Simulation summary

When a two-dimensional (2D) nanosheet of α-germanium monoselenide (No. 62) (number of layers: 4) is calculated with LDA, the calculated bandgap is 0.57 eV. When GeSe (Pnma) is measured, the band gap is 1.26 eV (nanostructure, 4 layers, diffuse reflectance).

We ran LDA on Sn$_{\mathrm{Ga}}$ (site 4 of 4) in Ga$_{4}$AlP$_{5}$ (No. 160) (25% Sn-doped) (remark: doubtful) and found that its total spin moment m$_{s}$ of the cell is 0.000 μ_B and its largest atomic spin magnetic moment is 0.000 μ_B.

We ran HSE06 on the (110) surface of HgTe (F-43m) (7.1 Å film) and found that its conduction band minimum below the vacuum level is 4.10 eV. In the lab, HgTe (F-43m) shows an electron affinity of 5.5 eV.

We ran RPBE on a (11$\bar{2}$0)-oriented surface of InGaNAs (No. 156) (slab thickness = 3.6 Å) (remark: doubtful: it includes the strain energy of another functional's geometry) and found that its surface energy per unit area is -0.16 J/m².

When the (11-20) surface of GaAl3O6 (R-3) (7.3 Å film) is calculated with GGA-PBE, the IP is 7.25 eV.

When a (110)-oriented surface of ReSTe (No. 216) (slab thickness = 8.8 Å) is calculated with LAK (remark: doubtful: it includes the strain energy of another functional's geometry), the surface energy per unit area is 1.01 J/m².

When a two-dimensional (2D) nanosheet of Sb$_{2}$O$_{2}$BrI (No. 99) (layer number N = 1) is calculated with LDA (remark: doubtful), the conduction band minimum below the vacuum level is 5.23 eV.

We ran GGA-PBEsol on a (0001)-oriented surface of quartz (silicon dioxide) (No. 154) (slab thickness = 9.1 Å) and found that its surface energy per unit area is 2.40 J/m². When SiO2 (quartz, P3121) is measured, the mean surface energy is 0.78 J/m² (powder).

We ran GGA-PBEsol on a two-dimensional (2D) nanosheet of Sn$_{4}$S$_{5}$TeSe$_{2}$ (remark: doubtful) and found that its E$_{vac}$ − E$_{F}$ is 5.40 eV.

We ran SevenNet-l3i5 (machine-learned potential) on Fe$_{5}$Co$_{4}$Ni (No. 123) (remark: doubtful: it relaxed to a cell whose proportions differ from the given one's by over 8%) and found that its ΔH$_{f}$ is -0.09 eV per atom.

When As$_{\mathrm{O}}$ in LaOH (No. 129) (1 of 8 replaced) is calculated with LDA (remark: doubtful), the total spin moment m$_{s}$ of the cell is 0.500 μ_B and the largest atomic spin magnetic moment is 0.297 μ_B.

We ran HSE06@PBE on neutral Ge$_{\mathrm{Si}}$ in Ge$_{2}$SiN$_{4}$ (No. 122) (supercell of 28 atoms) and found that its calculated largest eigenvalue gap in the neighborhood of the Fermi level is 4.062 eV and its calculated ε(lowest unoccupied) − ε(highest occupied) is 4.062 eV.

When MgZnS$_{2}$ (No. 160) is calculated with GGA-PBE, the calculated lowest direct bandgap is 2.500 eV.

When a neutral O vacancy (next to 1 Nb and 1 Ta) in TaNbO5 (Pm) (under +2.4% of biaxial strain in the (001) plane (on the ordered crystal's own axes), 28-atom cell, from the pure elements) is calculated with rev-vdW-DF2 (remark: doubtful: it includes the strain energy of another functional's geometry), the E$_{form}$ is 5.85 eV.

We ran r²SCAN on a (001)-oriented surface of NaCl-type sodium hydride (slab thickness = 7.2 Å) and found that its IP is 4.39 eV.

We ran PBE+D3(BJ) on a two-dimensional (2D) nanosheet of LaGaTe$_{3}$ (No. 156) (layer number N = 1) and found that its cleavage energy is 0.47 J/m².